Computed values

1. B2 VRu in Pm-3m: DFT-HSE06 (remark: doubtful: the cells may be in different spin or electronic states, so their differences needn't come from the stated change) D(E) averaged from about 0.4 eV below to about 0.4 eV above EF 1.166 states/eV per atom
2. platinum sulfide (Pt2S3) in C2/m, selenium-for-sulfur substitution (Se_S) (site 3 of 3), 1/18 substitution: PET-MAD-S 1.6 (machine-learned potential) (remark: doubtful: it includes the strain energy of another functional's geometry) substitution energy 0.00 eV
3. CaCu2Al in P63/mmc: DFT (LDA) (remark: doubtful: it includes the strain energy of another functional's geometry) heat of formation -0.22 eV per atom
4. BaAg2Sb2 in P4/nmm, (110) surface, 7.2 Å film: MS0 E_vac − EF 4.02 eV
5. Na3POS3 in Cmc2_1, neutral hydrogen interstitial (H_i), 32-atom host supercell: evGW@r2SCAN (remark: doubtful) calculated largest energy gap near the Fermi level 2.900 eV
6. Ca2Cu4GeAs3 in C222: DFT (LDA) D(E) averaged from about 0.4 eV below to about 0.4 eV above EF 0.283 states/eV per atom
7. TiS2I2 in P-1, sheet, 1 layer: HISS calculated energy gap 2.14 eV
8. nickel gallium phosphide (Ni7GaP2) in I4/mmm: r2SCAN+rVV10 heat of formation -0.47 eV per atom
9. intermetallic TiCuAl6 in P4/mmm: SG4 D(E) averaged from about 0.4 eV below to about 0.4 eV above EF 0.514 states/eV per atom
10. yttrium tin telluride (Y2SnTe4) in C2/m, (001) slab, 20.3-Å-thick slab: r2SCAN+D3(BJ)-ATM electron affinity 4.50 eV
11. lanthanum iron nickel oxide (La4FeNiO8) in C2/m: DFT-PBEsol (remark: doubtful: the cell and its end members may not have kept one structure) mixing energy relative to La2NiO4 and La2FeO4 in the Cmce structure 2.819 meV per atom
12. A15 Mo3Pt in Pm-3n: DFT-r2SCAN D(E) averaged from about 0.4 eV below to about 0.4 eV above EF 0.970 states/eV per atom
13. LiAgMn2Zr2S8 in Imm2: MACE-MPA-0 (machine-learned potential) (remark: not the ground state) heat of formation -1.01 eV per atom
14. Cs2PbSbH in P21/m, (010) surface, 13.9 Å film: DFT-r2SCAN electron affinity 2.58 eV
15. ordered Cd0.25Hg0.75S0.5Se0.5 in Amm2: Stillinger-Weber (force field) volume per atom 26.5 Å³/atom
16. barium copper cadmium sulfide (Ba2Cu2Cd2S5) in C2/m, (100) slab, 13.2-Å-thick slab: MACE-MPA-0 (machine-learned potential) surface energy 0.45 J m⁻²
17. Ag2InGaTe4 in I-42m, (100) surface, 9.4 Å film: WC calculated energy gap 0.57 eV; vs measured: AgGa0.5In0.5Te2 (alloy, I-42d): band gap 1.14 eV (film, optical absorption)
18. MgGeSb2 in P3m1, (11-20) slab, 4.4-Å-thick slab: WC ionization energy 5.12 eV
19. alpha-Al2O3, gold-for-aluminum substitution (Au_Al), 1/16 substitution: LDA+U total spin magnetic moment of the cell 2 μ_B, max. atomic spin moment ms 0.842 μ_B
20. CsBi2F7 in Cmmm: DFT-HSE06 volume per atom 19.9 Å³/atom
21. intermetallic VCr8 in I4/mmm, (100) slab, 8.5-Å-thick slab: PET-OMat-S (machine-learned potential) surface energy 3.45 J m⁻²
22. intermetallic MgZrSn, film, in (001) orientation,, thickness ≈ 8 Å, indices referred to the ordered cell, Pb substituted for the outermost Sn: DFT-PBEsol mean nearest-neighbor separation 2.901 angstrom, thickness t measured between outermost atomic centres 5.577 angstrom, minimum distance d_min from a substitution site to any atom in the rest of the slab 2.904 angstrom
23. ordered In0.75Al0.25P0.875Sb0.125 in R3m, lead-for-indium substitution (Pb_In) (site 2 of 6), 1/18 substitution: r2SCAN+rVV10 (remark: doubtful: it includes the strain energy of another functional's geometry) substitution energy 1.79 eV
24. high-pressure δ-V2O5, molybdenum-for-vanadium substitution (Mo_V), 1/12 substitution: DFT-HSE06 calculated largest energy gap near the Fermi level 1.575 eV, calculated HOMO-LUMO gap 1.033 eV, total spin magnetic moment of the cell 1 μ_B, max. atomic spin moment ms 0.654 μ_B; vs measured: undoped V2O5 (Pmmn): band gap 2.2 eV (indirect)